cristobalite-type BAsO4 (I-4) by r2SCAN meta-GGA → enthalpy of formation -1.82 eV atom⁻¹
AgSrSF (Cmme, orthorhombic) by r2SCAN meta-GGA → volume per atom 19.7 Å3/atom
CdCl₂ (I4₁/amd, tetragonal) by r²SCAN+D4 → volume per atom 26.1 Å3/atom; vs observed: CdCl2 (R-3m): volume = 24.94 Å³/atom (diffraction)
Cu3Pd/Cu(111) at +2% strain, 400 °C, 100 Pa by VASP (RPBE) → min. ΔE_ex with the 2nd layer 0.09 eV, activation barrier for the O + H reaction 1.04 eV, log10(time to clean [s]) -0.16
Ca3MgV2O9 (P-3c1) by r2SCAN meta-GGA → enthalpy of formation -3.00 eV atom⁻¹
V₂TiZnO₈ (C2/m, monoclinic) by r2SCAN meta-GGA → total magnetic moment per atom 0.00 μB per atom
AcAlSi (P-6m2) by DFT (PBEsol) → density 6.42 g/cm3, DOS at the Fermi level 0.21 per eV per atom
Na3MgH5 (P4/mbm) by r2SCAN meta-GGA → density 1.43 g/cm3, energy relative to competing phases 14 meV per atom, atomization energy per atom 2.13 eV atom⁻¹